Calculated properties

According to DFT (r2SCAN), the lanthanum platinum silicide La<sub>2</sub>Pt<sub>3</sub>Si (Pmm2, #25) has an atomic volume of 22.4 Å3/atom.

According to DFT (PBEsol), the hafnium tin oxide HfSn<sub>2</sub>O<sub>6</sub> (Pnnm, #58) has an atomic volume of 12.3 Å3/atom.

At the optB86b-vdW level, the silver mercury iodide Ag<sub>2</sub>HgI<sub>2</sub> (C2/m, #12) shows an atomic volume of 32.2 Å3/atom.

At the DFT (r2SCAN) level, intermetallic CaCu<sub>12</sub> (I4/mmm, #139) shows an atomic volume of 13.0 Å3/atom.

According to DFT (r2SCAN), Zn2TiON2 (Cmc21) has an atomic volume of 12.1 Å3/atom.

At the r2SCAN+rVV10 level, the lanthanum iron carbide La<sub>2</sub>FeC (Immm, #71) shows an atomic volume of 25.4 Å3/atom.

At the DFT (r2SCAN) level, Zn<sub>2</sub>GaPN<sub>4</sub> (Pmn2<sub>1</sub>, #31) shows an atomic volume of 10.6 Å3/atom.

According to DFT (r2SCAN), the magnesium zirconium nitride MgZr<sub>2</sub>N (R-3m, #166) has an atomic volume of 18.0 Å3/atom.

At the DFT (LDA) level, OsSi (Pm-3m) shows an atomic volume of 12.4 Å3/atom. In the lab, OsSi (P213) shows a volume of 13.22 Å³/atom (diffraction).

According to r2SCAN+rVV10, the zinc platinum fluoride ZnPtF<sub>6</sub> (R-3, #148) has an atomic volume of 11.9 Å3/atom. Experimentally, it has a volume of 12.37 Å³/atom (diffraction).

At the DFT (r2SCAN) level, the yttrium aluminum hydride Y<sub>2</sub>AlH<sub>2</sub> (Cmcm, #63) shows an atomic volume of 17.6 Å3/atom.

According to hybrid DFT (HSE06), triclinic Ag<sub>2</sub>Mo<sub>2</sub>O<sub>7</sub> has an atomic volume of 14.3 Å3/atom. Experimentally, it has a volume of 13.36 Å³/atom (diffraction).

At the DFT (r2SCAN) level, intermetallic Co<sub>2</sub>Ga<sub>3</sub> (P-3m1, #164) shows an atomic volume of 13.5 Å3/atom.

At the DFT (r2SCAN) level, tau-boride Co<sub>21</sub>Al<sub>2</sub>B<sub>6</sub> shows an atomic volume of 9.7 Å3/atom.

At the HSE06+D3 level, Cu<sub>2</sub>ZnSiTeS<sub>3</sub> (P1, #1) shows an atomic volume of 19.3 Å3/atom.

At the hybrid DFT (HSE06) level, MgZn2S3 (Imm2) shows an atomic volume of 20.9 Å3/atom.

According to rev-vdW-DF2, Pt2Te3 (R-3m) has an atomic volume of 24.2 Å3/atom. Experimentally, it has a volume of 23.54 Å³/atom (diffraction).

At the r2SCAN+rVV10 level, the potassium gadolinium telluride KGdTe<sub>2</sub> (R-3m, #166) shows an atomic volume of 35.5 Å3/atom. In experiments on KGdTe2 (R-3m), the volume is 35.66 Å³/atom (diffraction).

At the r2SCAN+D4 level, intermetallic DyTh<sub>2</sub> (P-3m1, #164) shows an atomic volume of 31.7 Å3/atom.

According to r2SCAN+rVV10, the cadmium zinc platinum telluride Cd<sub>8</sub>Zn<sub>3</sub>PtTe<sub>12</sub> (P1, #1) has an atomic volume of 32.1 Å3/atom.

At the DFT (r2SCAN) level, Fe (Fm-3m, #225) (no spin) shows an atomic volume of 9.9 Å3/atom. When Fe (Fm-3m) is measured, the volume is 11.58 Å³/atom (diffraction).

At the hybrid DFT (HSE06) level, the zinc cobalt fluoride ZnCoF<sub>6</sub> (R-3, #148) shows an atomic volume of 13.2 Å3/atom.

At the DFT (r2SCAN) level, Cu<sub>2</sub>GeTe<sub>2</sub>Se (Cmc2<sub>1</sub>, #36) shows an atomic volume of 25.0 Å3/atom.

At the r2SCAN+U level, CaV4O8 (Cm) shows an atomic volume of 11.2 Å3/atom.

At the DFT (r2SCAN) level, intermetallic Pr<sub>2</sub>Co<sub>14</sub>Al<sub>3</sub> (R-3m, #166) shows an atomic volume of 13.5 Å3/atom.

According to DFT (r2SCAN), the cobalt gallium boride Co<sub>9</sub>GaB<sub>8</sub> (Cmcm, #63) (no spin) has an atomic volume of 8.2 Å3/atom.

According to DFT (r2SCAN), Ga3SeS3 (I-43m) has an atomic volume of 19.0 Å3/atom.

According to r2SCAN+rVV10, the lead lanthanum bromide PbLa<sub>2</sub>Br<sub>2</sub> (P-3m1, #164) has an atomic volume of 35.2 Å3/atom.

At the DFT (r2SCAN) level, the barium rhodium tin oxide Ba<sub>24</sub>RhSn<sub>7</sub>O<sub>40</sub> (I-4, #82) shows an atomic volume of 19.0 Å3/atom.

At the DFT (r2SCAN) level, the scandium oxide Sc<sub>5</sub>O<sub>7</sub> (C2/m, #12) shows an atomic volume of 10.9 Å3/atom.

At the DFT (LDA) level, rocksalt ThAs shows an atomic volume of 25.8 Å3/atom. When it is measured, the volume is 26.62 Å³/atom (diffraction).

At the DFT (PBEsol) level, the rhodium bismuth antimonide Rh<sub>2</sub>BiSb (P-6m2, #187) shows an atomic volume of 19.7 Å3/atom.